[PBE] CsNiCl3 (space group P63/mmc): C44 = 3.26 GPa, highest spin moment of any atom = 1.485 Bohr magnetons, νH = 0.305, longitudinal wave velocity of the polycrystalline aggregate = 2.592 km s⁻¹, shear sound speed (polycrystalline) = 1.372 km s⁻¹, θD from elastic constants = 150.0 K; vs measured: C44 6 GPa (295 K, ultrasonic phase comparison), ordered moment 1.05 μB (for Ni, extrapolated to 0 K)
[r²SCAN] Ti4Al2CN (space group No. 164), Sn substitutional on Al, 1/8 substitution (remark: doubtful: it includes the strain energy of another functional's geometry): substitution energy = -0.02 eV
[PBEsol] WMoCuAl5 (space group No. 123), neutral W vacancy, 32-atom simulation cell: average outward displacement of the defect's nearest neighbors = -0.011 Å, displacement d_max of the most displaced host atom = 0.139 Å
[r²SCAN+rVV10] PtSeTe (space group P-3m1), Rh substituting for Pt (next to 6 Te), 1 in 8: density of states N(E) averaged over approximately EF ± 0.4 eV = 0.347 states/eV per atom
[PBEsol] ScTaInC (space group P-6m2), neutral Sc vacancy, 32-atom cell: average outward displacement of the defect's nearest neighbors = 0.085 Å, displacement d_max of the most displaced host atom = 0.088 Å
[r²SCAN] Mo3InSe3 (space group No. 176), (0001) slab, slab thickness = 8.9 Å: work function φ = 4.51 eV
[HSE06@PBE] Ge5SiP6 (space group No. 8), free-standing 2D crystal, 2 monolayers: calculated VBM–CBM gap = 1.34 eV
[PBEsol] TiReSi (space group P-62m), (10-10) surface, 13.7 Å film: density of states N(E) averaged over approximately EF ± 0.2 eV = 0.572 states/eV per atom
[PBEsol] HfZr (space group No. 187), neutral Hf vacancy, in the hafnium-rich limit, using a cell of 36 atoms (remark: doubtful: it includes the strain energy of another functional's geometry): E_f = 2.47 eV
[PBEsol] TaSn2S5Se, neutral Se vacancy in a sheet, 36-atom host supercell, chemical potentials taken from the elemental phases (remark: doubtful): E_f = 0.85 eV
[PBE] CuPt-ordered Ga2AsSb (space group R3m), (11-20) surface, 8.5 Å film: calculated minimum direct band gap = 0.860 eV; vs measured: bulk GaAs0.5Sb0.5 (alloy, F-43m): band gap 0.81 eV
[PBE] hafnium ditelluride (space group No. 227), In substitutional on Hf, 1/16 substitution (remark: doubtful: it includes the strain energy of another functional's geometry): substitution energy = 2.23 eV
[PBE] LiCoAs (space group No. 129), (0 0 1) slab, slab thickness = 6.1 Å (remark: doubtful: it includes the strain energy of another functional's geometry): surface formation energy = 0.36 J m-2
[PBEsol] LuYNi2In (space group Amm2), (010) surface, 3.8 Å film: density of states N(E) averaged over approximately EF ± 0.2 eV = 0.757 states/eV per atom
[PBE] Co3NiSi8 (space group Fmmm), Fe substituting for Co (site 2 of 2), 1 in 6: a = 7.596 Å, b-axis length = 7.587 Å, c lattice constant = 10.76 Å, doped-site bond distance d_avg, averaged over the 8 nearest neighbours = 2.314 Å, ΔV_atom/V_atom = 0.179 %
[r²SCAN] MgCuP (space group No. 62), neutral Cu vacancy, 24-atom host supercell, chemical potentials taken from the elemental phases: E_f = 0.34 eV